First-principles data

Calculations on hexagonal vanadium diboride with r2SCAN yield a volume of 7.8 Å³/atom. In the lab, VB2 (P6/mmm) shows a volume of 7.93 Å³/atom (295 K, diffraction).

With PBE, we obtain for alpha-NiS [P63/mmc] (-1.5% uniaxial strain along [1-100]) a volume of 13.3 Å³/atom. When unstrained NiS (P63/mmc) is measured, the volume is 13.71 Å³/atom (300 K, diffraction).

With AM05, we obtain for nickeline (nickel arsenide) (at 2.5 GPa) a volume of 13.5 Å³/atom. Experiment gives NiAs (P63/mmc) at ambient pressure a volume of 14.07 Å³/atom (diffraction).

Calculations on GeSi8C [Imm2] with GFN1-xTB (tight binding) yield a volume of 19.6 Å³/atom.

With PET-MAD-S 1.6 (machine-learned potential), we obtain for CsAuCuCl3 [Ama2] (-0.8% uniaxial strain along [100]) a volume of 28.7 Å³/atom.

Calculations on GeSi5 [C2/m, monoclinic] (+1.2% biaxial strain in the (100) plane) with PBEsol yield a volume of 20.8 Å³/atom.

Calculations on wurtzite LiF [P63mc] (-2% biaxial strain in the (0001) plane) with PBEsol yield a volume of 9.8 Å³/atom. When unstrained LiF (Fm-3m) is measured, the volume is 8.17 Å³/atom (diffraction).

Calculations on open-framework silicon (Si24) with AM05 yield a volume of 21.8 Å³/atom. Experimentally, Si (Fd-3m) has a volume of 20.02 Å³/atom (diffraction).

With PBEsol, we obtain for In8S4SeTe3 [Cmm2, orthorhombic] (+1.5% uniaxial strain along [001]) a volume of 27.3 Å³/atom.

Calculations on GeHfIn2O7 [Cm, monoclinic] with PBE yield a volume of 14.5 Å³/atom.

Calculations on Sr2AlNbO6 [P4/mmm] with LDA yield a volume of 11.7 Å³/atom.

Calculations on CGe4Si3Sn2 [R3m, rhombohedral] (at 6 GPa) with PBEsol yield a volume of 20.1 Å³/atom.